[r2SCAN] ZnSb2O6 (space group P42/mnm): elastic shear modulus = 96 GPa, modulus of elasticity in tension = 248 GPa
[r2SCAN+D4] Mo₄P₃Te₂ (space group R3m, #160): elastic shear modulus = 53 GPa, modulus of elasticity in tension = 131 GPa
[r2SCAN+U] CuZnVO4 (space group Imma): phonon mean free path at 50% cumulative lattice thermal conductivity at 300 K (BTE, r2SCAN+U) = 73.4 nm, four-phonon contribution to the total scattering rate of heat-carrying phonons at 300 K (BTE, r2SCAN+U) = 8.5 %
[r2SCAN+rVV10] Au₃SbS₃ (123̄2) (space group R3c, #161): surface energy per unit area = 0.6 J/m2
[r2SCAN+rVV10] Sn₃Ge₄Si (space group R3m, #160): atomic volume = 27 Å3/atom
[r2SCAN] ScAl2 (space group P63/mmc): logarithmic average phonon frequency ω_log = 26.3 meV, λ⟨ω²⟩ (r2SCAN) = 208 meV²
[r2SCAN with the coupling to phonons] Mo3GeB4 (space group P-6m2), spin-orbit: if heavy: Sommerfeld coefficient γ (r2SCAN, SOC-corrected where applicable) = 12.81 mJ/(mol K²)
[optB86b-vdW] Ti₂CTe₂ (space group R3̄m, #166): magnetic moment per atom = 0.0 μB per atom
[r2SCAN] Rh₆Sn₅Bi (space group P31m, #157): elastic shear modulus = 71 GPa, modulus of elasticity in tension = 182 GPa
[r2SCAN] Mg₂CdV₂O₈ (space group P2₁/c, #14): elastic shear modulus = 28 GPa, modulus of elasticity in tension = 72 GPa
[r2SCAN] Rb2CuTaTe4 (space group Fddd): ΔHf = -0.8 eV per atom
[r2SCAN, intrinsic part, bands filled at 300 K] PdSnTe (space group P2₁3, #198): spin Hall conductivity σSH from the r2SCAN meta-GGA = 60 ħ/e S/cm, unconventional spin Hall conductivity (r²SCAN, spin polarisation along the spin flow) = 15 ħ/e S/cm
[r2SCAN] SiB₄CP₄ (112̄0) (space group R3m, #160): surface energy per unit area = 2.1 J/m2
[Boltzmann transport at a constant relaxation time (r2SCAN's bands fitted to HSE06's, with spin-orbit coupling)] realgar (As4S4) (space group P21/c), temperature: 600, bands: hse06, doping: 21: CRTA Seebeck coefficient α at an n-type doping level of 10²¹ cm⁻³ and 600 K = -74 uV/K, electron transport effective mass at 600 K and a carrier density of 10²¹ cm⁻³ = 2.25 m₀, Nv*K* (n-type, n = 10²¹ cm⁻³, T = 600 K) = 0.4, maximum n-type power factor at 600 K (τ = 10 fs) = 12.0 μW/(cm K²), maximum n-type power factor along the best axis at 600 K (τ = 10 fs) = 20.4 μW/(cm K²), n-type power factor anisotropy at 600 K (best-axis peak over worst-axis value at the same doping) = 3.1
[r2SCAN+U] La₂Cu₂O₅ (space group Pnma, #62): atomic volume = 13 Å3/atom; vs measured: La2Cu2O5 (Pbam): volume 12.44 Å³/atom (10 K, diffraction)
[PBEsol] Li₂AuSn (space group F4̄3m, #216): ΔHf = -0.6 eV per atom